hexagonal ScNiAl (#189) was studied in DFT-r2SCAN, where its mass per unit volume equals 4.60 g/cm³, its formation energy with respect to competing phases equals 10 meV atom⁻¹, its E$_{coh}$ equals 4.73 eV/atom and its N(E$_F$) equals 0.78 per eV per atom. orthorhombic Co$_3$GeAs$_2$ (#62) was studied in DFT-r2SCAN, where its formation energy with respect to competing phases equals -3 meV atom⁻¹ and its N(E$_F$) equals 0.29 per eV per atom. Within DFT-r2SCAN, monoclinic RbZr$_{10}$O$_4$N$_8$ (#11) is found to have a shear modulus of 50 GPa and an elastic modulus of 133 GPa. Within DFT-r2SCAN, the tetragonal PbVO$_3$ (201) surface (#99) (remark: may be polar) is found to have a surface energy γ of 0.80 J/m2. Within r2SCAN+U+rVV10, tetragonal Ca$_5$Mg$_4$V$_6$O$_{24}$ (#98) is found to have a computed E$_g$^dir of 3.57 eV. In the lab, Ca5Mg4V6O24 (garnet, Ia-3d) shows an optical gap of 2.59 eV (powder, diffuse reflectance). ScGaO3 (R-3) was studied in DFT-r2SCAN, where its mass per unit volume equals 5.08 g/cm³, its formation energy with respect to competing phases equals 56 meV atom⁻¹ and its E$_{coh}$ equals 5.99 eV/atom. triclinic BiGe$_7$O$_{15}$F (#1) (spin polarisation off) was studied in DFT-HSE06, where its formation energy from the elements equals -1.63 eV/atom. Within DFT-r2SCAN, monoclinic GeO$_2$ (#8) is found to have an electronic contribution to the dielectric constant of 3.94, a wavenumber of the lowest optical phonon at the Γ point of 23 cm⁻¹ and a top of the phonon spectrum at Γ with the LO–TO correction applied of 909 cm⁻¹. As measured, GeO2 (P42/mnm) has an electronic permittivity of 4.1 (in the basal plane).